First-principles data

Crystal & Space group & System & Method & Remark & Result & observed \\
\hline
lead scandium niobate & Pmm2 & - & GGA-PBEsol & - & volume 13.6 Å³/atom & - \\
Al1 As1 In2 P2 & P3m1 & - & PET-OMAD-S (machine-learned potential) & without LO-TO splitting & highest zone-center phonon 414 cm-1 & - \\
ordered GaP₀.₅As₀.₅ & P3m1 & P3m1 chemical order, 17% hetero-pairs & DFT-LDA & doubtful: it includes the strain energy of another functional's geometry & energy relative to the P3m1 order with 33% unlike pairs -0.008 meV/atom & - \\
GeSe2O6 & P21/c & - & r2SCAN meta-GGA & doubtful: it includes the strain energy of another functional's geometry & formation energy -1.08 eV/atom & - \\
Ca1 F7 H1 Sr3 & Amm2 & - & GGA-PBEsol & doubtful & hole mass (harmonic mean over directions) 9.060 m_e & - \\
Cs2 Cu1 F6 & Fm3̄m & uniaxial strain ∥ [111]: -1% & vdW-DF-cx & - & magnetic moment 0.00 μB/atom & - \\
magnesium orthosilicate & P3̄m1 & biaxially strained by +3% in the (101̄0) plane, cell otherwise fixed & GGA-PBEsol & without LO-TO splitting & highest zone-center phonon 901 cm-1 & unstrained Mg2SiO4 (spinel, Fd-3m): highest zone-centre phonon 837 cm⁻¹ (powder, micro-Raman) \\
ordered Hg₀.₈Cd₀.₂Se₀.₂Te₀.₈ & I4̄ & - & Stillinger-Weber (force field) & - & shear modulus (Hill average) 16.15 GPa; Young's modulus (Hill average) 43.18 GPa; elastic constant C11 62.93 GPa; elastic constant C12 33.20 GPa; elastic constant C13 35.95 GPa; elastic constant C33 60.20 GPa & - \\
Cu1 F1 In1 N1 & R3m & - & PET-MAD-S 1.6 (machine-learned potential) & doubtful: it includes the strain energy of another functional's geometry & formation energy -0.44 eV/atom & - \\
Pb2GeSiO8 & C2/m & - & vdW-DF-C09 & - & calculated smallest direct gap 0.734 eV & - \\
B2 C1 Si1 Zn1 & Pmn2₁ & at 6 gigapascals & DFT-LDA & - & density of states within about 0.2 eV of the Fermi level 0.169 states/eV per atom & - \\
MnP-type NiSi & Pnma & +2.4% biaxial strain in the (001) plane, other dimensions held & DFT-LDA & - & density of states within about 0.2 eV of the Fermi level 0.257 states/eV per atom; energy relative to the unstrained cell 18.39 meV/atom; mean in-plane stress, positive in tension 10.08 GPa & - \\
gallium antimonide & P6₃/mmc & - & GGA-PBE & - & volume 24.8 Å³/atom & - \\
Li2AgAl & Fm-3m & - & RPBE & - & volume 16.2 Å³/atom & Li2AgAl (F-43m): volume 16.00 Å³/atom (diffraction) \\
titanium orthosilicate & F4̄3m & +2.4% shear, axes [110] and [001] & GGA-PBE & doubtful & hole mass (harmonic mean over directions) 1.680 m_e & - \\
Ba2Zr6BCl17 & I4/m & - & GGA-PBEsol & - & electron effective mass 1.78 m_e & - \\
CdHgZnTe3 & P3m1 & - & PET-OMAD-S (machine-learned potential) & - & formation energy -0.29 eV/atom & - \\
Al1 Ga1 In1 N3 & Cc & - & MACE-MPA-0 (machine-learned potential) & - & formation energy -0.63 eV/atom & - \\
dhcp palladium & P6₃/mmc & - & GFN1-xTB (tight binding) & - & lowest optical phonon at the zone centre (negative if imaginary) 40.14 cm⁻¹ & - \\
α-titanium & - & - & DFT-LDA & - & density of states within about 0.2 eV of the Fermi level 1.067 states/eV per atom & - \\
Bi1 Ca3 O7 Ta1 & I4mm & at 0.5 gigapascals & PBE+D3(BJ) & - & volume 16.0 Å³/atom & - \\
silver aluminium telluride & P3̄m1 & biaxially strained by +3% in the (0001) plane & PW91 & doubtful & density of states within about 0.2 eV of the Fermi level 0.179 states/eV per atom & - \\
Ag2 Au1 I3 & P3̄m1 & - & PET-OMat-S (machine-learned potential) & - & formation energy -0.16 eV/atom & - \\
Co1 Ru1 & Cmme & - & GGA-PBE & - & magnetic moment 1.15 μB/atom & - \\
Nb1 O5 Ta1 & Pm & - & HSE06@PBE & - & calculated smallest direct gap 4.255 eV & - \\
Pt2 Ru1 Si8 Ti1 & P2/m & at 4 gigapascals & PET-OMat-S (machine-learned potential) & - & volume 15.5 Å³/atom & - \\
wurtzite indium(III) arsenide & P6₃mc & - & HSE06+D3(BJ) & - & calculated band gap 0.51 eV & InAs (wurtzite, P63mc): band gap 0.44 eV (nanostructure, 300 K, polarized photocurrent spectroscopy) \\
Ba1 Co2 La1 O6 & P4/mmm & biaxially strained by +1% in the (001) plane & MACE-MPA-0 (machine-learned potential) & - & energy relative to the unstrained cell 0.868 meV/atom; mean in-plane stress, positive in tension 1.106 GPa & - \\
K1 O6 Sc1 Ti2 & P4/mmm & - & MACE-MPA-0 (machine-learned potential) & - & lowest optical phonon at the zone centre (negative if imaginary) -279.7 cm⁻¹ & - \\
Al3 Cu3 Mo1 Nb1 & Pm & - & GGA-PBE & - & volume 14.5 Å³/atom & - \\
Al1 Ga2 O6 Sc1 & Cm & - & GGA-PBEsol & doubtful & hole mass (harmonic mean over directions) 3.550 m_e & - \\
ordered Zn₀.₅Hg₀.₅Se₀.₅Te₀.₅ & P3m1 & - & Stillinger-Weber (force field) & - & lowest optical phonon at the zone centre (negative if imaginary) 57.66 cm⁻¹ & - \\